C8H9N3S (P21): calculated and measured properties

### Volume
| source | value | notes |
|---|---|---|
| r2SCAN+rVV10 | 9.19 Å³/atom | calculated |
| lab | 9.56 Å³/atom | 113 K, diffraction |